Computed values

crystal	symmetry	system	functional	result	lab value
hexagonal HoInO3	-	-	r²SCAN	density 7.88 g/cm³; energy above competing phases 8 meV/atom	-
monoclinic AgGaTeS	Cc, #9	-	an optimally tuned hybrid (PBE-based, with a spin-orbit correction)	calculated excess of the least direct gap over the band gap, by the optimally tuned hybrid 0.00 eV	-
Ag2CdSnS4	I-42m	-	r2SCAN+rVV10	elongation of the equilibrium shape 1; flatness of the equilibrium shape 1.407; share of the equilibrium shape on its main form of face 29 %; mean surface energy of the equilibrium shape 0.55 J/m²; formation energy of a 5 nm particle -0.326 eV per atom; sphericity of the equilibrium shape 0.93	-
rhombohedral Hf2ZnAl3(01-15) surface	R-3m, #166	-	r²SCAN	surface energy 2.03 J/m²	-
infinite-layer NdNiO2	-	-	r²SCAN	volume 12.6 Å³ per atom	volume = 12.61 Å³/atom (diffraction)
monoclinic Mn5Fe5Ga2(20-1) surface	C2/m, #12	-	r²SCAN	surface energy 1.83 J/m²	-
alpha-NaOH	Cmcm	-	r²SCAN	density 2.11 g/cm³; energy above competing phases 9 meV/atom; cohesive energy 3.52 eV/atom	density = 2.03 g/cm³, cohesive energy = 999.75 kJ/mol (298 K)
Te7O6F30	R-3	As on Te's site	the study of a defect (r2SCAN+rVV10, against HSE06's band edges, with one trapped carrier's self-interaction removed)	defect's formation energy in mid-gap, under the growth that favours it 1.63 eV	-
cubic LiHf3N4	Pm-3m, #221	-	r²SCAN	volume 11.0 Å³ per atom	-
orthorhombic Sr3P4	Fdd2, #43	-	the study of doping limits (r2SCAN, against HSE06's band edges)	n-type doping limit below the conduction-band bottom -0.35 eV; p-type doping limit above the valence-band top -0.17 eV	-
Ni4AuAl3	P4/mmm	-	r²SCAN	density 8.67 g/cm³; energy above competing phases 33 meV/atom; cohesive energy 4.60 eV/atom; states at Fermi level 0.54 per eV per atom	-
hexagonal CuHf3N2	P63/mmc, #194	-	HSE06	calculated band gap 0.00 eV	-